Calculated properties

formula, symmetry, case, method, remark, result, lab value
Fe1 Li1 P1, "P4/nmm, tetragonal", -, DFT-PBE, -, mean density of states in a window of roughly ±0.4 eV centred on EF 0.499 states/eV per atom, -
cubic BaSnO3, Pm-3m, -, rigid-ion Morse (force field), -, Voigt–Reuss–Hill shear modulus 92.24 GPa; Young's modulus (Voigt–Reuss–Hill average) 230.7 GPa; elastic constant C11 267.3 GPa; elastic constant C12 97.53 GPa; elastic constant C44 97.49 GPa; polycrystalline Poisson's ratio ν (Hill average) 0.251, "shear modulus 99.9 GPa (cubic, ceramic, 298 K, about 95% dense), Young's modulus 244 GPa (cubic, ceramic, 298 K, about 95% dense), Poisson's ratio 0.221 (polycrystal, 95% dense, ultrasonic pulse-echo)"
β-indium monoselenide, -, "Se-site Cl (Cl_{Se}), substituted fraction x = 1/16", PBE+D3(BJ), "doubtful: the moment doesn't fit the electron count, so bands are partly filled on this k-mesh", total spin moment ms of the cell 0.556 μ_B; maximum atom-resolved spin moment 0.055 μ_B, -
cobalt(II) chloride, -, sheet, DFT-PBE, -, E_vac − E_CBM 5.92 eV, -
Fe2CoNi, P4/mmm, "(110) surface, 6.0 Å film", EAM (force field), -, surface energy σ 1.67 J/m², -
Ir1 K4 O4, "I4/m, tetragonal", -, DFT-PBEsol, -, cell length a 7.808 Å; lattice constant c 5.333 Å; theoretical density 4.214 g/cm^3; mean NN distance 2.207 Å; minimum interatomic distance 1.917 Å, -
WMoTe4, Pmn21, -, r²SCAN+SOC, -, mean density of states in a window of roughly ±0.4 eV centred on EF 0.283 states/eV per atom, -
Br6 Mg2 Sn1, "C2/m, monoclinic", -, PBE+D3(BJ), -, hole effective mass (harmonic mean over directions) 0.947 m₀, -